Computed values

Within PBE0, MgY2ZrN4 (I-42m, tetragonal) is found to have a volume per atom of 16.2 A^3/atom.

SrTaO3 (Imma) was studied in MACE-MPA-0 (machine-learned potential), where its compression modulus equals 178 GPa.

Within DFT (LDA), CoNi3Ga4Ge4 (I-42m, tetragonal) (-3.6% uniaxial strain along [110], other dimensions held) is found to have a density of electronic states g(E) within roughly 0.4 eV on either side of the Fermi level of 0.471 states/eV per atom.

Zr8FeNi3 (P422) was studied in BLYP, where its density of electronic states g(E) within roughly 0.4 eV on either side of the Fermi level equals 1.194 states/eV per atom.

Ir5Ni (P4/mmm) was studied in DFT-HSE06, where its density of electronic states g(E) within roughly 0.4 eV on either side of the Fermi level equals 0.676 states/eV per atom.

Within r2SCAN+SOC, ordered RhBiSe0.5S0.5 (P2_1, monoclinic) is found to have a volume per atom of 20.5 A^3/atom.

Within DFT-HSE06, W3In (Pm-3n) is found to have a theoretical E_gap of 0.00 eV.

Within PBEsol+SOC, ordered Hf0.5Zr0.5Mn2 (F-43m, cubic) is found to have a density of electronic states g(E) within roughly 0.2 eV on either side of the Fermi level of 1.080 states/eV per atom, a largest on-site spin moment of 0.775 Bohr magnetons and a maximum absolute local orbital moment of 0.010 Bohr magnetons.

Ca3MgPAsI2 (Pm, monoclinic) was studied in PET-MAD-S 1.6+D3(BJ) (machine-learned potential), where its compression modulus equals 33 GPa.

Within r2SCAN+D3(BJ)-ATM, Fr2Na3Br2Cl3 (Cm, monoclinic) (remark: doubtful: it includes the strain energy of another functional's geometry) is found to have an enthalpy of mixing ΔH_mix from the C2/m end members Fr2Na3Br5 and Fr2Na3Cl5 of 2.396 meV atom⁻¹.

Within DFT-r2SCAN, Sc2HfTe4 (Cmmm, orthorhombic) is found to have a volume per atom of 28.1 A^3/atom.

Within MACE-MPA-0 (machine-learned potential), LiZrPtIn (F-43m, cubic) (-1% biaxial strain in the (001) plane) is found to have a volume per atom of 17.3 A^3/atom.

LiPtF6 (R-3, rhombohedral) was studied in DFT-PBEsol, where its formation energy from the elements equals -1.60 eV/atom.

Within MACE-MPA-0 (machine-learned potential), Li2BaS2 (I4/mmm, tetragonal) is found to have a volume per atom of 20.7 A^3/atom.

Experiment gives ScPdSi (Pnma) a Debye temperature of 354 K (orthorhombic TiNiSi type, calorimetric, heat capacity). Within DFT-PBEsol, ScPdSi (Pnma, orthorhombic) is found to have a θ_D from the mean sound velocity of 409.0 K.

AuO2F6 (P-1, triclinic) (at 4 GPa) was studied in rev-vdW-DF2, where its net magnetization equals 0.11 μ_B/atom.

Within DFT (LDA), ordered Ba0.5Sr0.5MoO4 (Pm, monoclinic) (remark: doubtful: it includes the strain energy of another functional's geometry) is found to have a formation energy from the elements of -2.79 eV/atom.

Sn2TaSe4Te2 (P3m1, trigonal) was studied in BEEF-vdW, where its density of electronic states g(E) within roughly 0.2 eV on either side of the Fermi level equals 0.449 states/eV per atom.

Within BLYP, MgCu2SiSeTe3 (Cm) is found to have a volume per atom of 28.7 A^3/atom.

ordered Hf0.5Zr0.5TiAs (I4mm, tetragonal) was studied in DFT-PBEsol (remark: without LO-TO splitting), where its highest Γ-point phonon frequency equals 358 cm⁻¹.

RuGe2 (C2/m, monoclinic) (at 5 GPa) was studied in WC, where its density of electronic states g(E) within roughly 0.2 eV on either side of the Fermi level equals 0.220 states/eV per atom.

Within DFT-PBEsol, BaPd2Al (Pmmn, orthorhombic) is found to have a room-temperature resistivity of 16.0 micro-ohm cm.

SOBr2 (P2_1/m, monoclinic) was studied in rVV10, where its volume per atom equals 25.8 A^3/atom.

KNa2H3 (Immm) was studied in LMBJ, where its electron band mass equals 0.93 m0.